DFT results

When In<sub>4</sub>Al<sub>2</sub>N<sub>3</sub>As<sub>3</sub> [No. 156] is calculated with r2SCAN meta-GGA, the E<sub>f</sub> is -0.20 eV atom⁻¹. We ran DFT-LDA on KCdBiBr<sub>6</sub> [No. 149] and found that its E<sub>f</sub> is -1.28 eV atom⁻¹. When MnSe (manganese selenide) [No. 164] ((0001) plane strained biaxially by +1%) is calculated with LDA+U, the calculated minimum direct band gap is 1.777 eV. Experimentally, MnSe (F-43m) has a band gap of 3.4 eV (film). When BaK2GeSSe3 [P1] is calculated with LAK, the directionally averaged hole effective mass (harmonic mean) is 1.535 m_0.